First-principles data

1. orthorhombic IrCuGe2 (iridium copper germanide) (Pnnm, orthorhombic): r²SCAN calculated bandgap energy 0.00 eV
2. TlAlSSe (P4/mmm): PET-OMat-S (machine-learned potential) minimum optical phonon frequency ω_min at the Γ point (imaginary modes negative) -196.5 cm^-1
3. tetragonal ordered Hf0.4Zr0.6O2 (I4/mmm, tetragonal): MACE-MPA-0 (machine-learned potential) (remark: without LO-TO splitting) highest optical phonon frequency at Γ 690 cm^-1
4. heazlewoodite (nickel subsulfide): LDA volume per atom 12.4 Å3/atom [lab value: volume 13.60 Å³/atom (diffraction)]